When hexagonal Co2Ge in P63/mmc is calculated with r²SCAN, the volume is 11 Å^3/atom.

When SrCa3S4 in P4/mmm, #123 (+1.5% [110] uniaxial strain) is calculated with DFT-LDA, the volume is 23 Å^3/atom.

We ran HSE on delta′-NbN in P63/mmc (-1.5% uniaxial strain along [1-100]) and found that its volume is 10 Å^3/atom. Measurements on unstrained NbN (P63/mmc) find a volume of 10.55 Å³/atom (diffraction).

When K3ZnF6 in P-1 (-1.5% biaxial strain in the (001) plane) is calculated with r2SCAN+D3(BJ), the volume is 16 Å^3/atom.

We ran HISS on In3AlSb4 in Pm, #6 and found that its volume is 33 Å^3/atom.

We ran GGA-PBEsol on Hf2CoPdGe2 in P3m1, #156 and found that its volume is 16 Å^3/atom.

When NbBS in R-3m, #166 is calculated with SCAN+rVV10, the volume is 14 Å^3/atom.

We ran OFR2 on Zn3AsBr3 in Pm, #6 and found that its volume is 27 Å^3/atom.